First-principles data

According to HSEsol, double perovskite Sr₂CdTeO₆ has a formation energy of -2.08 eV/atom.

At the r2SCAN level, ZnSeO4 in F-43m shows a formation energy of -0.90 eV/atom. Measurements on ZnSeO4 (phase not stated) find a formation enthalpy of -664.73 kJ/mol, or -1.1482 eV/atom (298.15 K, solution calorimetry).

According to r2SCAN, Er₂RuIr₃ in P6₃/mmc, No. 194 has a formation energy of -0.82 eV/atom.

At the r²SCAN+rVV10 level, 2H-PbI2 in P-3m1 shows a formation energy of -0.73 eV/atom. Measurements on it find a formation enthalpy of -41.85 kcal/mol, or -0.6049 eV/atom (CdI2 type, 298 K).

According to r2SCAN, TlY₄S₃ in P6₃/mmc, No. 194 has a formation energy of -1.82 eV/atom.

According to r2SCAN, BaMgO₂ in P3₁21, No. 152 has a formation energy of -2.81 eV/atom.

According to r²SCAN+D4, C₁₆H₁₅N₃ in P1̄, No. 2 has a formation energy of -0.01 eV/atom.

According to r2SCAN, YS₂ in P2₁/c, No. 14 has a formation energy of -1.99 eV/atom.

According to r²SCAN+rVV10, Bi2Ga4O9 in Pbam has a formation energy of -1.90 eV/atom.

At the r2SCAN level, Sr₄N₂IBr in R3̄m, No. 166 shows a formation energy of -1.41 eV/atom.

According to r²SCAN+U, MgV₄O₁₀ in P1̄, No. 2 has a formation energy of -2.50 eV/atom.

At the PBEsol level, Mo₂N in I4₁/amd, No. 141 shows a formation energy of -0.41 eV/atom. Experiment gives it a formation enthalpy of -81.9 kJ/mol (at 298 K, by combustion calorimetry).

According to r2SCAN, Fe14GaGe in Cmmm has a formation energy of -0.04 eV/atom.

At the r2SCAN level, HfP₂ in Pnma, No. 62 shows a formation energy of -1.01 eV/atom.

According to OFR2, VFeSb in P63/mmc has a formation energy of 0.09 eV/atom.

According to r2SCAN, Mg₂ScSbO₆ in R3, No. 146 has a formation energy of -2.75 eV/atom.